Simulation summary

crystal  symmetry  system  observed  method  remark  vL (polycrystal) [km s⁻¹]  transverse sound velocity vt of the polycrystalline aggregate [km s⁻¹]  ΘD (elastic) [K]
tantalum molybdenum carbide (TaMo3C4)  Pm-3m, No. 221  -  -  SevenNet-0 (machine-learned potential)  -  6.105  2.236  342.9
lead(II) sulfide  Fm-3m, No. 225  on the lattice of PbSe  unstrained PbS (Fm-3m): Debye temperature 227 K (200 K, calorimetric); unstrained PbS (NaCl type, Fm-3m): longitudinal speed of sound 3.46 km/s, transverse speed of sound 1910 m/s  PET-OMat-S (machine-learned potential)  -  2.971  1.828  193.2
FeCoAl2 intermetallic  Fm-3m, No. 225  -  -  MACE-MPA-0 (machine-learned potential)  -  7.509  4.476  651.5
GeTiO3  Pm-3m  -  -  SevenNet-0 (machine-learned potential)  -  8.245  4.309  632.7
Al3In3P3Sb2As  Aem2, No. 39  -  -  PET-MAD-S 1.6 (machine-learned potential)  -  4.763  2.661  298.1
rocksalt titanium monocarbide  Fm-3m, No. 225  -  longitudinal speed of sound 10.03 km/s (298 K), transverse speed of sound 6.1 km/s (ceramic, 96% dense, pulse-echo ultrasonic), Debye temperature 841 K  GFN1-xTB (tight binding)  -  9.526  5.266  816.3
hexagonal close-packed potassium metal  -  -  K (bcc, Im-3m): longitudinal speed of sound 2600 m/s (293 K), transverse speed of sound 1.23 km/s, Debye temperature 91 K  GGA-PBEsol  -  2.450  1.210  97.68
Al3PAs2  Cc, No. 9  -  -  GFN1-xTB (tight binding)  -  5.735  3.074  367.6
hafnia  Pa-3, No. 205  -  HfO2 (P21/c): Debye temperature 484 K (polycrystal, from elastic constants, from sonic-resonance elastic moduli)  MACE-MPA-0 (machine-learned potential)  -  6.106  3.217  474.2
C15 Ru2Th  -  -  -  MACE-MPA-0 (machine-learned potential)  -  3.902  0.998  127.3
cubic perovskite lead metagermanate  -  -  -  LDA  -  6.056  3.528  523.2
antiperovskite Sr3PbO  Pm-3m  -  -  optB88-vdW  -  4.040  2.518  273.6
cubic perovskite TlGeI3  -  -  -  PET-OMat-S (machine-learned potential)  -  2.566  1.375  132.0
SiGe  P63/mmc, No. 194  -  -  GGA-PBE  -  4.844  2.415  305.8
B1 cadmium telluride  -  -  CdTe (zincblende, F-43m): longitudinal speed of sound 3.35 km/s, transverse speed of sound 1.7 km/s (300 K), Debye temperature 160 K (calorimetric, low-temperature limit)  PET-OMat-S (machine-learned potential)  -  3.160  1.716  185.8
L12 Zn3Nb  -  -  -  SevenNet-0 (machine-learned potential)  -  4.770  2.070  279.9
elemental silver  Fm-3m, No. 225  -  longitudinal speed of sound 3650 m/s (298 K), transverse speed of sound 1.6 km/s (isotropic), Debye temperature 226 K (fcc, calorimetric, low-temperature limit)  CHGNet 0.3.0 (machine-learned potential)  -  3.109  1.300  167.1
rocksalt germanium monoselenide  -  -  -  GGA-PBE  -  4.594  2.821  327.8
lanthanum bismuth aluminum oxide (LaBiAl2O6)  Fm-3m, No. 225  on the lattice of LaYAl2O6  -  SevenNet-l3i5 (machine-learned potential)  -  6.839  3.815  573.9
lonsdaleite silicon  -  -  Si (Fd-3m): longitudinal speed of sound 9.04 km/s, transverse speed of sound 5.84 km/s (approximate, anisotropic); Si (diamond, Fd-3m): Debye temperature 650 K (0 K)  GGA-PBEsol  -  8.664  5.101  619.5
nickel monosilicide  P213, No. 198  on the lattice of RuSi  unstrained NiSi (Pnma): Debye temperature 497 K (single crystal, calorimetric, T^3 term of the low-temperature specific heat)  MACE-MPA-0 (machine-learned potential)  -  4.013  1.885  267.6
B1 indium(III) nitride  -  -  InN (P63mc): Debye temperature 660 K (298 K)  revTPSS  -  6.153  3.529  499.1
yttrium indium gallium carbide (Y6InGaC2)  Fm-3m, No. 225  -  -  PET-MAD-S 1.6 (machine-learned potential)  -  5.706  3.461  399.0
titanium orthosilicate  F-43m, No. 216  on the lattice of SnSiO4  -  rigid-ion Morse (force field)  -  8.099  4.658  545.2
B1 lithium chloride  -  -  longitudinal speed of sound 5.273 km/s (rock salt, 295 K, Hill average of single-crystal constants, ultrasonic pulse), transverse speed of sound 3.046 km/s (rock salt, 295 K, Hill average of single-crystal constants, ultrasonic pulse), Debye temperature 422 K  PET-MAD-S 1.6 (machine-learned potential)  -  5.600  3.308  426.3
AgBa2O6I  Fm-3m, No. 225  -  -  GGA-PBEsol  doubtful  4.692  2.247  305.6
L12-ordered AgCu3  -  -  -  AM05  -  4.834  2.308  331.3
tin germanide (SnGe)  P63/mmc, No. 194  -  -  r²SCAN  -  3.626  1.777  206.0
ScNi3 intermetallic  Pm-3m, No. 221  on the lattice of ScPd3  -  PET-OMat-S (machine-learned potential)  -  3.693  2.407  311.2
half-Heusler NbFeBi  F-43m  -  -  PET-OMat-S (machine-learned potential)  -  4.897  2.512  314.8
Mg2Si  Fm-3m  -  Debye temperature 578 K (from elastic constants, from measured elastic constants)  PET-OMAD-S (machine-learned potential)  -  7.261  4.508  535.7
magnesium silver telluride (Mg3Ag2Te4)  P-43m, No. 215  -  -  PET-OMat-S (machine-learned potential)  -  3.206  1.261  134.4